First-principles data

WSSe in P3m1, #156, ε_biax = +2.4% in the (0001) plane, all other strains zero | rev-vdW-DF2 | electron effective mass 0.42 m_e
beta-GaAlO3, (001)-plane biaxial strain: -3% | AM05 | hole mass (harmonic mean over directions) 2.432 m_e
In2AlP3 in P3m1, #156 | DFT-LDA | calculated smallest direct gap 1.210 eV
Pb2Se2VO8Cl in P21, at 4 GPa | DFT (PBEsol) | electron effective mass 2.02 m_e
Sn2Si5Ge in P3m1, #156, uniaxial strain ε = -1% along [11-20] | r2SCAN meta-GGA | density of states within about 0.2 eV of the Fermi level 0.043 states/eV per atom | energy relative to the unstrained cell 1.012 meV/atom | uniaxial stress, positive in tension -1.274 GPa
alpha-quartz SiO2 in P3_221, #154, (0001)-plane biaxial strain: -0.5% | LAK | volume 12.4 Å³/atom [measured: unstrained SiO2 (P3221): volume 12.55 Å³/atom (diffraction)]
CdHgSSe in P3m1, #156, uniaxial strain ε = +0.8% along [0001] | DFT (PBEsol) | energy relative to the unstrained cell 0.301 meV/atom | uniaxial stress, positive in tension 0.509 GPa
thortveitite-type Cd2As2O7 in C2/m | GW (G0W0 from PBEsol) | calculated smallest direct gap 3.932 eV
InCuNiSn in Pmn2_1, #31 | DFT (PBE) | formation energy 0.06 eV/atom
TaNbMo2 in Pmmm, #47, [010], [001] shear strain component = +4.5% | DFT (PBEsol) | calculated band gap 0.00 eV
TiPt3S4Se4 in P2/m, #10, constrained to the ZrPt3S4Se4 lattice | DFT-LDA | calculated band gap 0.00 eV
In2PAs in P3m1, #156, (0001)-plane biaxial strain: +3% | GFN1-xTB (tight binding) (remark: without LO-TO splitting) | highest zone-center phonon 338 cm-1